{"compound": "rhombohedral NaInO2 (sodium indate)", "space_group": "No. 166", "method": "HSE06", "calculated Eg^dir [eV]": 3.67, "calculated band gap in the presence of spin-orbit coupling [eV]": 3.59, "experiment": "optical gap 3.85 eV (from a Tauc plot, at an unstated temperature, by diffuse reflectance, on a powder), band gap 3.9 eV (powder)"}
{"compound": "W(N3)6", "space_group": "P-3", "method": "r2SCAN+rVV10", "calculated Eg^dir [eV]": 2.06}
{"compound": "rhombohedral Cs4 I12 Mg3 Pb1", "space_group": "No. 166", "method": "r2SCAN", "calculated Eg^dir [eV]": 2.84, "calculated band gap in the presence of spin-orbit coupling [eV]": 2.31}
{"compound": "TlScSe2", "space_group": "R-3m", "method": "HSE06", "calculated Eg^dir [eV]": 1.95, "calculated band gap in the presence of spin-orbit coupling [eV]": 0.89}
{"compound": "orthorhombic Tl3VO4 (thallium(I) orthovanadate)", "space_group": "No. 44", "method": "HSE06", "calculated Eg^dir [eV]": 3.58, "calculated band gap in the presence of spin-orbit coupling [eV]": 3.22}
{"compound": "monoclinic Bi7 N8 O32 Ru1", "space_group": "No. 8", "method": "HSE06", "calculated Eg^dir [eV]": 2.82}
{"compound": "monoclinic Al1 Cs4 In3 Te8", "space_group": "No. 9", "method": "HSE06", "calculated Eg^dir [eV]": 2.30, "calculated band gap in the presence of spin-orbit coupling [eV]": 2.10}
{"compound": "monoclinic Cs12 F1 H11 S6 Se4 Te1", "space_group": "No. 6", "method": "HSE06", "calculated Eg^dir [eV]": 3.38, "calculated band gap in the presence of spin-orbit coupling [eV]": 3.24}
{"compound": "Fe2W2MoO12", "space_group": "Pbcn", "method": "r2SCANh", "calculated Eg^dir [eV]": 3.57, "density [g cm⁻³]": 4.53, "formation energy with respect to competing phases [meV atom⁻¹]": 18}
{"compound": "trigonal Mg3 Nb6 O11", "space_group": "No. 164", "method": "HSE06", "calculated Eg^dir [eV]": 1.69, "calculated band gap in the presence of spin-orbit coupling [eV]": 1.20}
{"compound": "BaPdSe", "space_group": "P213", "method": "HSE06", "calculated Eg^dir [eV]": 1.67, "calculated band gap in the presence of spin-orbit coupling [eV]": 1.15}
{"compound": "monoclinic Al2 Mg1 P4 Si1", "space_group": "No. 7", "method": "r2SCAN", "calculated Eg^dir [eV]": 1.95}
{"compound": "Ge2As2O7", "space_group": "P-1", "method": "HSE06", "calculated Eg^dir [eV]": 5.22, "calculated band gap in the presence of spin-orbit coupling [eV]": 5.18}
{"compound": "orthorhombic Bi1 S2 Sb1 Se2", "space_group": "No. 36", "method": "HSE06", "calculated Eg^dir [eV]": 1.46}
{"compound": "tetragonal Ca1 Cu2 O4", "space_group": "No. 88", "method": "HSE06", "calculated Eg^dir [eV]": 2.33, "density [g cm⁻³]": 5.01, "formation energy with respect to competing phases [meV atom⁻¹]": 29}
{"compound": "monoclinic Al2 Be1 Mg1 N6 Si2", "space_group": "No. 7", "method": "HSE06", "calculated Eg^dir [eV]": 6.28}